Calculated properties

CdGe₃C₂ (P3m1, #156), P = 5 GPa by WC -> density of electronic states g(E) within roughly 0.2 eV on either side of the Fermi level 0.256 states/eV per atom
PtNb₂ (I4/mcm, #140), P = 6 GPa by DFT (PBEsol) -> density of electronic states g(E) within roughly 0.2 eV on either side of the Fermi level 0.945 states/eV per atom
Hf₃N (R3̄c, #167) by BLYP -> density of electronic states g(E) within roughly 0.2 eV on either side of the Fermi level 0.751 states/eV per atom
SrMgPd2 (R-3m) by HISS -> density of electronic states g(E) within roughly 0.2 eV on either side of the Fermi level 0.306 states/eV per atom, average Fermi velocity 8.128 10⁵ m/s
Cu₂PtFe (P4mm, #99) by TM -> density of electronic states g(E) within roughly 0.2 eV on either side of the Fermi level 0.567 states/eV per atom, average Fermi velocity 4.712 10⁵ m/s, spin polarization near E_F -39.51 %, maximum site-projected spin moment 2.884 μ_B
alpha-Ta2C (P-3m1), +1.2% shear strain between [11-20] and [1-100] by LDA (VWN) -> density of electronic states g(E) within roughly 0.2 eV on either side of the Fermi level 0.250 states/eV per atom
ZnSr₂Ba₂ (P4/mmm, #123) by DFT (PBEsol) -> density of electronic states g(E) within roughly 0.2 eV on either side of the Fermi level 1.263 states/eV per atom, Voigt–Reuss–Hill shear modulus 7.90 GPa, isotropic Young's modulus in the Voigt–Reuss–Hill (VRH) scheme 20.06 GPa, elastic stiffness constant C11 28.06 GPa, elastic stiffness constant C12 8.69 GPa, elastic stiffness constant C13 6.86 GPa
Sn₇C (Pmm2, #25) by SCAN -> density of electronic states g(E) within roughly 0.2 eV on either side of the Fermi level 0.196 states/eV per atom
AuPdCa₂ (Fm3̄m, #225) by DFT (r2SCAN) -> density of electronic states g(E) within roughly 0.2 eV on either side of the Fermi level 0.462 states/eV per atom, average Fermi velocity 7.037 10⁵ m/s
Nb4ZnAlN2 (P-6m2) by DFT (r2SCAN) -> density of electronic states g(E) within roughly 0.2 eV on either side of the Fermi level 0.615 states/eV per atom
V₂Ti₂C₃N (Cmmm, #65) by DFT (PBEsol) -> density of electronic states g(E) within roughly 0.2 eV on either side of the Fermi level 0.430 states/eV per atom, Voigt–Reuss–Hill shear modulus 207.1 GPa, isotropic Young's modulus in the Voigt–Reuss–Hill (VRH) scheme 501.4 GPa, ν_H 0.211, speed of sound (longitudinal, polycrystalline) 10.07 km s⁻¹, isotropic aggregate V_S 6.096 km s⁻¹ [lab value: V2Ti2C3N (alloy, Fm-3m): Young's modulus = 450 GPa (sound velocity), Poisson's ratio = 0.2 (sound velocity)]
vanadium disilicide (Fddd, #70), -0.5% (100) biaxial strain by DFT (r2SCAN) -> density of electronic states g(E) within roughly 0.2 eV on either side of the Fermi level 0.428 states/eV per atom, strain energy E_s 0.887 meV per atom, average in-plane normal stress (+ tensile, − compressive) -2.302 GPa